Computed values

According to HSE06, the (001) facet of VTi$_{4}$N$_{4}$ (I4/m) (8.4 Å thick film) has a calculated band gap of 0.00 eV. According to HSE06, the (001) facet of clinopyroxene CoGeO$_{3}$ (4.9 Å thick film) has a calculated band gap of 3.71 eV. At the HSE06 level, the (101) facet of IrMo (P4/mmm) (8.9 Å thick film) shows a calculated band gap of 0.00 eV. When bulk IrMo (Pmma) is measured, the band gap is 0 eV (a metal, no gap). At the HSE06 level, Sc$_{2}$KRbAs$_{2}$O (I4mm) shows a calculated band gap of 0.66 eV. At the r²SCAN+D3(BJ) level, a two-dimensional crystal of Sn$_{3}$Nb$_{2}$S$_{10}$ (C2/m) (2L) (remark: doubtful: differences from other cells or methods may come from unequal k-meshes, smearings or other settings) shows a calculated band gap of 0.17 eV. According to HSE06, ordered Na$_{0.25}$Li$_{0.75}$BeSb (I4mm) has a calculated band gap of 1.20 eV. According to HSE06, the (100) facet of Ga$_{2}$Sc$_{2}$La (I4/mmm) (8.8 Å thick film) has a calculated band gap of 0.00 eV. According to HSEsol, In$_{6}$Rh$_{5}$ (Immm) has a calculated band gap of 0.00 eV. At the HISS level, Ba3Hf3As2P4 (P-1) shows a calculated band gap of 0.00 eV. According to HSE12s, Na2CrO4 (I-42m) has a calculated band gap of 4.89 eV. According to HSE06+D3(BJ), Sn$_{2}$ZrTe$_{2}$Se$_{4}$ (Cm) has a calculated band gap of 0.00 eV. According to r2SCAN, AuPdPt$_{4}$ (P4/mmm) has a calculated band gap of 0.00 eV. At the rev-vdW-DF2 level, the (110) facet of MoW$_{2}$Ge$_{2}$Si$_{4}$ (I4mm) (6.9 Å thick film) shows a calculated band gap of 0.00 eV. At the HSE06 level, GdCsTe$_{4}$ (P4/nbm) (remark: doubtful: the k-points may have missed a band edge, or a crossing of bands) shows a calculated band gap of 0.59 eV. At the r2SCAN level, ScZnKCl$_{6}$ (C2) shows a calculated band gap of 4.22 eV. At the r2SCAN level, HfFe$_{2}$F$_{8}$ (I$\bar{4}$2m) shows a calculated band gap of 1.05 eV. According to HSE06, the (001) surface of PtCu5Zn6 (Immm) (5.7 Å film) has a calculated band gap of 0.00 eV. At the r²SCAN-L level, Ni$_{6}$MgAs$_{4}$ (P$\bar{6}$m2) shows a calculated band gap of 0.00 eV. At the HSE06 level, a thin (100)-oriented layer of Au$_{3}$BaGe (about 12 Å thick, orientation given in the ordered crystal's axes, with zinc in place of the outermost gold) shows a calculated band gap of 0.00 eV. According to GW (G₀W₀@r²SCAN), the (010) facet of ordered Ge$_{0.75}$Si$_{0.25}$ (Pmm2) (film thickness: 6.5 Å, termination: H) has a calculated band gap of 1.97 eV. At the HSE06 level, the (010) surface of CdZn3S4 (Cm) (5.8 Å film) shows a calculated band gap of 3.52 eV. Experiment gives Cd0.25Zn0.75S (alloy, P63mc) a band gap of 3.2 eV (film, optical absorption). At the GW (G₀W₀@PBEsol) level, the (100) facet of Al$_{2}$BaTe$_{4}$ (P4/nbm) (8.4 Å thick film) shows a calculated band gap of 3.79 eV. At the LDA level, the (110) facet of MnTi$_{2}$Zr (P4/mmm) (8.5 Å thick film) shows a calculated band gap of 0.00 eV. At the HSE06+D3(BJ) level, a two-dimensional crystal of VSe$_{2}$ (P6$_{3}$/mmc) (4L) shows a calculated band gap of 0.00 eV.